DFT results

* ordered AgBr0.75I0.25 in I-42m: DFT-LDA (remark: doubtful: it includes the strain energy of another functional's geometry) formation energy per atom -0.39 eV/atom
* Sr2TiRuO6 in Fm-3m: WC (remark: doubtful: it includes the strain energy of another functional's geometry) formation energy per atom -2.60 eV/atom
* Ca3Sc4O9 in R3, on the lattice of Sr3Sc4O9: r2SCAN meta-GGA static dielectric constant 23.1
* CuPdCa2 in Fm-3m: HSE06 hybrid DFT density of states N(E) averaged over approximately EF ± 0.2 eV 0.328 states/eV per atom, mean magnitude of the group velocity on the Fermi surface 8.547 10⁵ m/s, Voigt–Reuss–Hill shear modulus 22.64 GPa, Hill-averaged Young's modulus 58.02 GPa, second-order elastic constant C11 74.98 GPa, second-order elastic constant C12 28.85 GPa
* ordered Al0.75Ga0.25 in Pm-3m: optPBE-vdW formation energy per atom 0.04 eV/atom
* CoLaP in I4_1md, +0.8% biaxial strain parallel to (001): HSE06 hybrid DFT lowest zone-center optical phonon frequency (negative if imaginary) 77.70 1/cm
* ordered Ga0.2Al0.8P0.2Sb0.8 in R3m, +2% biaxial strain parallel to (0001): r2SCAN meta-GGA lowest zone-center optical phonon frequency (negative if imaginary) 39.79 1/cm
* MgGa2SiN4 in Pmm2: HSE12 calculated band-gap energy 3.27 eV
* AuNi2Y3 in P4/mmm: PET-OMat-S (machine-learned potential) cell volume per atom 20.6 A^3/atom
* Mg2CuGaSe4 in I-42m: DFT (PBEsol) second-order elastic constant C13 48.53 GPa, second-order elastic constant C33 77.77 GPa, second-order elastic constant C44 24.85 GPa, Poisson's ratio from the Hill-averaged bulk and shear moduli 0.345, polycrystalline longitudinal sound velocity 4.385 km/s, transverse elastic wave velocity in the polycrystal 2.132 km/s
* NiCo2Ta in P4/mmm: r2SCAN+rVV10 formation energy per atom -0.20 eV/atom
* ZnAu3La4 in P4/mmm, external pressure of 8 GPa: HSE06 hybrid DFT cell volume per atom 24.4 A^3/atom
* Ba2SiGeO6 in P21: EV93 average ε∞ 3.029, n_avg (long-wavelength limit, mean over directions) 1.740
* Sn3NiBa in I4mm: r2SCAN meta-GGA (remark: without LO-TO splitting) maximum zone-center phonon frequency (no LO-TO splitting) 191 1/cm
* NbZrBa2O6 in Fm-3m: SevenNet-0 (machine-learned potential) polycrystalline longitudinal sound velocity 6.306 km/s, transverse elastic wave velocity in the polycrystal 3.437 km/s, Debye temperature (elastic) 464.3 K
* GaAs in P6_3/mmc: HSE06 hybrid DFT (remark: doubtful: it includes the strain energy of another functional's geometry) formation energy per atom -0.02 eV/atom [experiment: GaAs (F-43m): formation enthalpy = -71 kJ/mol (298 K)]
* AlAg in Pmma: HSE06 hybrid DFT (remark: doubtful: it includes the strain energy of another functional's geometry) formation energy per atom -0.02 eV/atom
* AlIrW6 in Pm-3: r2SCAN+SOC cell volume per atom 15.5 A^3/atom
* In2O3 in Pbcn, -3% biaxial strain in the (010) plane: HSE06 hybrid DFT unit cell dimension a 7.729 Å, unit-cell edge length b 5.646 Å, lattice parameter c 5.429 Å, mass density 7.785 g/cm³, mean nearest-neighbour (NN) spacing 2.107 Å, shortest center-to-vertex distance in the O coordination polyhedron 2.106 Å [experiment: In2O3 (Pbcn): a = 7.929, b = 5.482, c = 5.59 Å (powder, on the paper's own axes); unstrained In2O3 (D5_3, Ia-3): density = 7.179 g/cm³]
* CuAl2Ta in P4/mmm: DFT-LDA density of states N(E) averaged over approximately EF ± 0.2 eV 0.251 states/eV per atom, mean magnitude of the group velocity on the Fermi surface 6.632 10⁵ m/s
* Ti2Ni3Pd3 in C222: DFT-LDA density of states N(E) averaged over approximately EF ± 0.4 eV 0.858 states/eV per atom, excess enthalpy over a mechanical mixture of I4/mmm TiPd3 and I4/mmm TiNi3 40.91 meV/atom
* Ba4Pd4Te3Se in Imm2: HSE06 hybrid DFT cell volume per atom 28.4 A^3/atom
* wurtzite-derived Zn2PN3, +2% biaxial strain parallel to (010): DFT (PBEsol) static dielectric constant 11.4
* ordered In0.5Al0.5Sb0.25As0.75 in P-4m2: PBEsol+D3(BJ)-ATM transverse elastic wave velocity in the polycrystal 2.396 km/s, Debye temperature (elastic) 269.0 K